Simulation summary

[r2SCAN+rVV10] V2GaCl6 [C2/m, No. 12]: magnetic moment per atom = 0.6 Bohr magnetons per atom
[DFT-HSE06] AgInVF6 [F-43m, No. 216]: magnetic moment per atom = 0.1 Bohr magnetons per atom
[DFT-PBEsol] Ru5Al2 [R-3m]: magnetic moment per atom = 0.2 Bohr magnetons per atom
[DFT-PBEsol] Hf4Fe4Cu2Rh2AlIn3 [Fmm2, No. 42]: magnetic moment per atom = 0.0 Bohr magnetons per atom
[DFT-PBEsol] NbZrTi2O8 [P422]: magnetic moment per atom = 0.1 Bohr magnetons per atom
[DFT-HSE06] NpAu2Si2 [I4/mmm, No. 139]: magnetic moment per atom = 0.8 Bohr magnetons per atom
[r2SCAN+rVV10] FeAgO4 [I-4]: magnetic moment per atom = 0.2 Bohr magnetons per atom
[DFT-HSE06] Ba2SrRuS6 [I4/m, No. 87], pressure: 3 GPa: magnetic moment per atom = 0.0 Bohr magnetons per atom
[PBEsol+SOC] ilmenite nickel(II) titanate, +2% [0001] uniaxial strain: magnetic moment per atom = 0.4 Bohr magnetons per atom; vs lab value: unstrained NiTiO3 (R-3): saturation moment per atom = 0.446 μB (in a saturating field, 1.5 K, pulsed-field magnetisation)
[mTASK] CdCr2TiO6 [R3]: magnetic moment per atom = 0.6 Bohr magnetons per atom
[HISS] Fe7Rh3PdNi3 [P4mm, No. 99], keeping the Fe7Co3PdNi3 lattice (remark: doubtful: the run may have ended in a false, metastable or unconverged electronic or spin state): magnetic moment per atom = 1.9 Bohr magnetons per atom
[revTPSS] MgCoIrSn [F-43m, No. 216], -3% isotropic strain within the (110) plane: magnetic moment per atom = 0.1 Bohr magnetons per atom